First-principles data

[HSEsol] aluminium arsenide (AlAs): theoretical smallest direct gap = 2.774 eV [lab value: smallest direct gap = 3.13 eV]
[DFT-HSE06] Ga2SeS [No. 156], two-dimensional structure, 1 monolayer: theoretical smallest direct gap = 3.304 eV
[HSE06@PBE] hexagonal yttrium(III) oxide(11-20) slab [No. 164], 3.6 Å thick film: theoretical smallest direct gap = 4.559 eV [lab value: bulk Y2O3 (Ia-3): band gap = 5.6 eV (approximate value)]
[HSE06@PBE] Ba2CaF6 [No. 164]: theoretical smallest direct gap = 8.747 eV
[HSE06@PBE] silicon dioxide (SiO2) [No. 9], (010)-oriented surface, 4.4 Å thick film: theoretical smallest direct gap = 7.315 eV [lab value: bulk SiO2 (P42/mnm): optical gap = 8.75 eV (single crystal, 290 K, optical absorption threshold)]
[DFT-PBE] chalcopyrite zinc germanium diarsenide(110) slab [No. 122], 4.0 Å thick film: theoretical smallest direct gap = 1.149 eV [lab value: bulk ZnGeAs2 (chalcopyrite, I-42d): band gap = 1.15 eV (300 K)]
[DFT-r2SCAN] InAlO3 [R3c]: theoretical smallest direct gap = 3.138 eV
[DFT-PBE] Al3As2Sb [Imm2], (100) surface, 4.1 Å film: theoretical smallest direct gap = 1.925 eV
[DFT-PBEsol] B3Al2As5(100) slab [No. 5], 12.4 Å thick film: theoretical smallest direct gap = 0.885 eV
[AM05] germanium (Ge), (110)-oriented surface, 4.1-Å-thick slab passivated with hydrogen: theoretical smallest direct gap = 2.259 eV
[HSE06@PBE] Sn3S2Se4 [No. 8]: theoretical smallest direct gap = 1.491 eV
[DFT-PBE] rutile hafnium dioxide(001) slab [No. 136], 11.2 Å thick film: theoretical smallest direct gap = 3.514 eV [lab value: bulk HfO2 (phase not stated): smallest direct gap = 5.9 eV]
[HSE06@PBE] InAl2As3(11-20) slab [No. 156], 8.3 Å thick film: theoretical smallest direct gap = 2.003 eV
[DFT-PBE] table salt (NaCl), (110)-oriented surface, 11.9 Å thick film: theoretical smallest direct gap = 4.324 eV [lab value: bulk NaCl (NaCl structure, Fm-3m): band gap = 8.6 eV]
[HSE06@PBE] WSeTe [No. 164], two-dimensional structure, 3-layer slab: theoretical smallest direct gap = 1.773 eV
[HSE06@PBE] InGaN2 [No. 26]: theoretical smallest direct gap = 1.376 eV [lab value: In0.5Ga0.5N (alloy, wurtzite, P63mc): band gap = 1.75 eV (film, 295 K, optical absorption)]
[DFT (LDA)] chalcopyrite magnesium silicon nitride(110) slab, 4.9 Å thick film: theoretical smallest direct gap = 2.195 eV [lab value: MgSiN2 (Pna21): smallest direct gap = 6.35 eV (film, optical transmittance)]
[PBE0@PBE] Cs3BrI2 [Cmmm], (100) surface, 6.3 Å film: theoretical smallest direct gap = 5.036 eV
[DFT-PBEsol] WMoS2Se2 [Cm], sheet, 2 layers: theoretical smallest direct gap = 1.430 eV [lab value: WMoS2Se2 (alloy, P63/mmc): optical gap = 1.74 eV (nanostructure, UV-Vis absorbance)]
[DFT-PBEsol] AlBN2 [No. 156]: theoretical smallest direct gap = 4.701 eV
[DFT-HSE06] SiGe [No. 156]: theoretical smallest direct gap = 1.536 eV
[HSE06@PBE] Ga3AlN4(11-20) slab [No. 156], 4.8 Å thick film: theoretical smallest direct gap = 2.523 eV [lab value: Ga3AlN4 (alloy, P63mc): band gap = 3.95 eV (film, 106 nm, 300 K, spectroscopic ellipsometry)]
[DFT-PBEsol] TeSe(100) slab [No. 5], 22.0 Å thick film: theoretical smallest direct gap = 0.714 eV [lab value: bulk Se0.5Te0.5 (alloy, P3121): optical gap = 0.75 eV (approximate, nominal composition, optical absorption)]
[DFT-HSE06] PbSb2O6-type CaSb2O6 [P-31m], (11-20) surface, 5.3 Å film: theoretical smallest direct gap = 3.966 eV